Simulation summary

| compound | symmetry | case | functional | remark | result | experiment |
|---|---|---|---|---|---|---|
| hexagonal Ba₃AsP₂ | P-62m, hexagonal | - | strained cells' stresses (r²SCAN+rVV10) | - | longitudinal elastic constant c_l (input to AMSET) 64 GPa | - |
| chalcopyrite MgGeAs₂ | - | - | PBEsol | with PBEsol standing in | average σ_iso(²⁵Mg) 457.9 ppm | - |
| orthorhombic lanthanum zinc oxide (La₂ZnO₄) | Pnma, orthorhombic | - | r2SCAN | - | ΔE_f -3.06 eV per atom | - |
| LaOI | P4/nmm | - | Boltzmann equation in r²SCAN+rVV10 | - | fraction of the phonon thermal conductivity carried by interband tunneling at 300 K (r2SCAN BTE) 1.06 %; max/min LTC anisotropy at 300 K (DFT-r2SCAN + BTE) 7.40; lowest directional κ_L at 300 K (r2SCAN, phonon BTE) 1.14 W/(m·K); r2SCAN BTE mode-averaged phonon linewidth normalized by frequency at 300 K 1.55 %; average lattice thermal conductivity at 300 K (r2SCAN+rVV10) 6.02 W/(m·K) | - |
| double perovskite Ca₂MgWO₆ (11-3) | - | - | r2SCAN | - | surface formation energy 1.31 J/m² | - |
| Ba2Mg3F10 | C2/m | - | r2SCAN | - | ε_∞ (r2SCAN) 2.24 | - |
| orthorhombic NaNd(CO₃)₂ | Pmc2₁, orthorhombic | - | r²SCAN+rVV10 | - | ΔE_f -2.33 eV per atom | - |
| ScPtGe | Pnma | (100) surface | r²SCAN+rVV10 | - | surface formation energy 1.77 J/m² | - |
| AgIn3As2Te2 | P-4m2 | - | HSEsol | - | ΔE_f -0.35 eV per atom | - |
| α-quartz GeO₂ | P3₁21, trigonal | - | r2SCAN | - | mean atomic volume 13.6 Å³/atom | volume = 13.53 Å³/atom (diffraction) |
| tetragonal BaPbCl₂F₂ | P4mm, tetragonal | - | r²SCAN+rVV10 | - | mean atomic volume 21.4 Å³/atom | - |
| hexagonal scandium selenide (ScSe) | P6₃/mmc, hexagonal | (10-11) face | r2SCAN | - | E_vac − E_F 2.71 eV | - |
| tetragonal magnesium titanium oxide (MgTi₂O₄) | I4₁/a, tetragonal | - | r²SCAN+U | - | total magnetic moment per atom 0.00 Bohr magnetons per atom | - |
| monoclinic silver magnesium gallium selenide (AgMgGaSe₃) | Cm, monoclinic | - | r2SCAN | - | phonon thermal conductivity κ_ph in the direction where it is highest, from the Boltzmann equation with r2SCAN at 300 K 2.28 W/(m·K) | - |
| MgZnSe2 | Pmn21 | - | HSE06 | - | ΔE_f -1.13 eV per atom | - |
| tetragonal Zn₂AsI | I-42d, tetragonal | - | r2SCAN | - | BTE-calculated LTC along the a axis at 300 K using r2SCAN 0.83 W/(m·K); b-axis κ_l at T = 300 K obtained by solving the BTE with the r²SCAN functional 0.83 W/(m·K); c-axis lattice thermal conductivity at 300 K from the Boltzmann transport equation with r2SCAN 0.98 W/(m·K); phonon MFP at 50% of cumulative κ_L at 300 K from the Boltzmann transport equation with r2SCAN 9.3 nm; average lattice thermal conductivity κ_L at 300 K without isotope scattering (Boltzmann transport equation, r2SCAN) 0.88 W/(m·K); τ_4ph⁻¹/τ_tot⁻¹ for heat-carrying modes (r2SCAN-BTE, T = 300 K) 23.9 % | - |